## SrCaMgP$_2$, (110)-oriented film, thickness t ≈ 8 Å (ordered-cell indices)
HISS results
calculated smallest direct gap: 1.601 eV

## Mg$_2$SnSiP$_4$ (I$\bar{4}$)
HSE06 results
calculated smallest direct gap: 2.329 eV
hole mass (harmonic mean over directions): 0.426 m_e

## HgZn$_4$S$_4$Se (Imm2)
r²SCAN results
calculated smallest direct gap: 1.517 eV

## BaInTaO5 (C2/c)
GGA-PBEsol results
calculated smallest direct gap: 2.668 eV

## Li2SeI6 (R-3), sheet, 3 layers
HSE06+D3 results
calculated smallest direct gap: 2.552 eV

## ordered CdS$_{0.8}$Se$_{0.2}$ (I$\bar{4}$), (100) surface plane, 9.3 Å thick film
HISS+SOC results
calculated smallest direct gap: 2.405 eV

## Mg$_2$CdZn$_2$Se$_5$ (I$\bar{4}$m2)
HISS results
calculated smallest direct gap: 2.844 eV

## theta-alumina (C2/m)
LDA results
calculated smallest direct gap: 5.104 eV
experimental value: Al2O3 (hR10, R-3c): band gap = 8.7 eV (ceramic, >99% purity)

## In3Al2NP4 (Cm), (010) surface, 3.9 Å film
HSE12+SOC results
calculated smallest direct gap: 3.258 eV

## In$_2$HfCl$_2$Br$_4$ (C2/m), (110) surface plane, 11.7 Å thick film
HISS results
calculated smallest direct gap: 3.987 eV

## GaNbO$_4$ (gallium niobate) (Pnc2), (010) surface plane, 4.7 Å thick film
optPBE-vdW results
calculated smallest direct gap: 3.526 eV

## Ge$_2$Si (I4$_1$/amd), (101) surface plane, H-terminated 3.9 Å slab
HSE06@PBE results
calculated smallest direct gap: 2.903 eV

## Sb2SeTe2 (C2/m), sheet, 1 layer
HSE06+D3 results
calculated smallest direct gap: 1.176 eV
experimental value: bulk Sb2SeTe2 (alloy, R-3m): band gap = 0.38 eV (4.2 K, infrared transmission)

## MoTe2 (P63mc), sheet, 2 layers
HSE06 results
calculated smallest direct gap: 1.493 eV
experimental value: bulk MoTe2 (P63/mmc): smallest direct gap = 1.03 eV (room-temperature photoluminescence)

## LaAuAsH (P3m1), (11$\bar{2}$0) surface plane, 8.7 Å thick film
sX-LDA results
calculated smallest direct gap: 0.998 eV

## KCO2H (Cmcm), (010) surface, 10.2 Å film
HSE06 results
calculated smallest direct gap: 5.869 eV

## SnZnO$_2$ (P$\bar{1}$)
HSE06 results
calculated smallest direct gap: 2.588 eV

## Sr$_4$PbS$_5$ (I4/mmm), (100) surface plane, 4.2 Å thick film
HSE06 results
calculated smallest direct gap: 3.105 eV

## Pb$_2$CdSe$_3$ (P$\bar{3}$m1)
r²SCAN results
calculated smallest direct gap: 0.891 eV

## ordered Cd$_{0.5}$Zn$_{0.5}$Se (R3m)
r²SCAN results
calculated smallest direct gap: 1.172 eV
experimental value: Cd0.5Zn0.5Se (alloy, F-43m): band gap = 2.1 eV (experimental value quoted from Adachi's 2009 compilation)

## NaGeBiTe$_3$ (P3m1)
HISS results
calculated smallest direct gap: 1.760 eV

## ordered Hf$_{0.6}$Zr$_{0.4}$Se$_2$ (C2/m), isolated sheet, 1 monolayer
rev-vdW-DF2 results
calculated smallest direct gap: 0.557 eV

## KBrF$_6$ (potassium hexafluorobromate) (R$\bar{3}$m), (11$\bar{2}$0) surface plane, 3.8 Å thick film
HISS+SOC results
calculated smallest direct gap: 5.700 eV

## HfPtS$_4$ (C2/m)
HSE06+D3(BJ) results
calculated smallest direct gap: 1.993 eV